Simulation summary

We ran r2SCAN0 on RbTlCuAuI4 (C2, #5) and found that its calculated VBM–CBM gap is 4.6 eV. As measured, unstrained Al (Fm-3m) has a band gap of 0 eV (a metal, no gap). We ran LAK on Al (Fm-3m) (-2.4% uniaxial strain along [111]) and found that its calculated VBM–CBM gap is 0.0 eV. We ran DFT (r2SCAN) on Al2SbAs (P-4m2, #115) ((1,1) superlattice) and found that its calculated VBM–CBM gap is 1.1 eV. We ran HSE12 on Al3GaO4 (P1, #1) (uniaxial strain ∥ [001]: +1.2%) and found that its calculated VBM–CBM gap is 3.7 eV. We ran rSCAN on SrAgGa3 (I4mm) and found that its calculated VBM–CBM gap is 0.0 eV. In the lab, GaS (P63/mmc) shows a band gap of 2.5 eV. When hexagonal gallium monosulfide is calculated with r2SCAN+rVV10, the calculated VBM–CBM gap is 1.9 eV. As measured, Nb3Au (Pm-3n) has a band gap of 0 eV (A15, a metal, no gap). We ran MS-PBEl on A15 Nb3Au and found that its calculated VBM–CBM gap is 0.0 eV. When GaAl4AsSb4 (R3m) (-3% biaxial strain in the (0001) plane) is calculated with HISS, the calculated VBM–CBM gap is 0.9 eV. In the lab, Sb (amorphous) shows a band gap of 0.1 eV. We ran hybrid DFT (HSE06) on elemental antimony (Sb) (P4/mmm, #123) and found that its calculated VBM–CBM gap is 0.0 eV. We ran LAK on CoPtSi2 (Pmn21, #31) and found that its calculated VBM–CBM gap is 0.0 eV. When MgZn5S4Se2 (P3m1) (-2% biaxial strain in the (0001) plane) is calculated with DFT (r2SCAN), the calculated VBM–CBM gap is 2.2 eV. When AcSBr (P4/nmm, #129) (uniaxial strain ∥ [001]: +2.4%) is calculated with r2SCANh, the calculated VBM–CBM gap is 4.2 eV. We ran DD-r2SCANH on GaAl2N2P (P21) and found that its calculated VBM–CBM gap is 4.0 eV. When BeCdSn2SbAs3 (Cm) is calculated with HISS, the calculated VBM–CBM gap is 0.4 eV. When Ag2Cu2BiSb (P-4m2, #115) is calculated with r2SCAN+rVV10, the calculated VBM–CBM gap is 0.0 eV. When TiTaRu2 (Cmcm, #63) is calculated with hybrid DFT (HSE06), the calculated VBM–CBM gap is 0.0 eV. In the lab, unstrained PdTe2 (P-3m1) shows a band gap of 0 eV (a metal, no gap). We ran hybrid DFT (HSE06) on 1T-palladium ditelluride (uniaxial strain ∥ [11-20]: +1%) and found that its calculated VBM–CBM gap is 0.0 eV. As measured, unstrained GaN (wurtzite, P63mc) has a band gap of 3.5 eV. When rocksalt gallium mononitride ((111) plane strained biaxially by -3%, remaining dimensions unchanged) is calculated with hybrid DFT (HSE06), the calculated VBM–CBM gap is 2.3 eV. We ran hybrid DFT (HSE06) on CaZn3S2Se2 (Amm2) and found that its calculated VBM–CBM gap is 2.2 eV. We ran rSCAN on Hf2Co4AgAu (I4/mmm) and found that its calculated VBM–CBM gap is 0.0 eV. In the lab, CuAlSe2 (I-42d) at ambient pressure shows a band gap of 2.67 eV (direct). When CuAlSe2 (Pm) (at 0.5 GPa) is calculated with DD-r2SCANH, the calculated VBM–CBM gap is 2.3 eV. We ran r2SCAN0 on SrB2PtO6 (R-3, #148) (ε_biax = +1% in the (11-20) plane) and found that its calculated VBM–CBM gap is 5.1 eV. We ran PBEsol+D3(BJ) on LiIn2SbTe2 (I-4m2, #119) (ε_biax = +1.5% in the (110) plane) and found that its calculated VBM–CBM gap is 0.4 eV. We ran r2SCAN+D3(BJ) on CdZn3GeO6 (R3m, #160) (lattice fixed to that of CdZn3SnO6) and found that its calculated VBM–CBM gap is 0.3 eV.